Calculated properties

| compound | space group | system | method | remark | result | experiment |
|---|---|---|---|---|---|---|
| Pd₆Ca₂Ge₃ | P6̄2m | - | PBEsol | - | bulk modulus 108 GPa | - |
| WRu4Al3 | I4/mmm | - | r2SCAN+SOC | - | density of states within about 0.2 eV of the Fermi level 0.301 states/eV per atom | - |
| CoAsTe | P2₁3 | (001) facet, 8.9 Å slab | SCAN+rVV10 | doubtful: it includes the strain energy of another functional's geometry | surface energy 1.1 J/m² | - |
| Mo₂STe₃ | Pm | - | revTPSS | - | density of states within about 0.4 eV of the Fermi level 0.349 states/eV per atom | - |
| orthorhombic WP₂ | - | Ag_W, x_Ag = 8.33% | OFR2 | doubtful: the average over energy may be far from the value at the Fermi level itself, and can even change the other way | density of states within about 0.4 eV of the Fermi level 0.235 states/eV per atom | - |
| Zn₂Hg₃Te₅ | C2 | (100) facet, 5.0 Å slab | vdW-DF3-opt2 | - | electron affinity 3.6 eV | - |
| ZrYB₄ | P6/mmm | (112̄0) facet, 9.6 Å slab | HSE06 | - | density of states within about 0.2 eV of the Fermi level 0.256 states/eV per atom | - |
| W₂ZrO₈ | C2/c | - | PET-MAD-S 1.6 (machine-learned potential) | - | elastic Debye temperature 409.7 K | W2ZrO8 (P213): Debye temperature = 333 K (0 K, from elastic constants, resonant ultrasound) |